DFT results

| Formula | Space group | System | experimental value | Theory | Remark | top zone-centre optical mode [cm⁻¹] |
|---|---|---|---|---|---|---|
| SrCaF4 | #166 | - | - | DFT (PBEsol) | without LO-TO splitting | 324 |
| tetragonal ZrO2 | - | +2% uniaxial strain along [001] | unstrained ZrO2 (tetragonal, P42/nmc): highest zone-centre phonon 648 cm⁻¹ (powder, Raman spectroscopy) | CHGNet 0.3.0 (machine-learned potential) | without LO-TO splitting | 572 |